Computed values

WP [P6_3/mmc, hexagonal] / r2SCAN / phonon-limited resistivity at 300 K 20 μΩ cm; vs experiment: WP (orthorhombic MnP-type (B31), Pnma): resistivity = 40 μΩ cm (single crystal, 295 K, four-probe resistivity)
rock-salt LiI, +2% uniaxial deformation along [001] / r2SCAN / energy relative to the unstrained cell 0.895 meV/atom / uniaxial stress, positive in tension 0.540 GPa
fcc Ca [Fm-3m, cubic], -1% (111) biaxial strain / PBE / density of states within about 0.2 eV of the Fermi level 1.185 states/eV per atom / mean Fermi velocity 4.038 10⁵ m/s / Drude plasma energy (mean over directions) 4.411 eV / Drude plasma energy (in the basal plane) 4.375 eV / Drude plasma energy (along c) 4.482 eV / resistivity times mean free path, ρλ (mean over directions) 11.40 10⁻¹⁶ Ω m²
Ca4Se3O [Pm-3m, cubic] / LDA / volume 22 Å³/atom